Calculated properties

Crystal  Symmetry  Theory  Volume [Å³/atom]  measured
Zn2W2Nb3Ta  I4mm, tetragonal  PET-OMat-S (machine-learned potential)  17  -
Ta3As  Pm-3n, cubic  revTPSS  17  Ta3As (C2/c): volume = 17.00 Å³/atom (diffraction)
Ti4C2AsSe  P-6m2, hexagonal  PET-MAD-S 1.6 (machine-learned potential)  13  -
ScIn2AlN4  P2/m  PET-OMAD-S (machine-learned potential)  11  -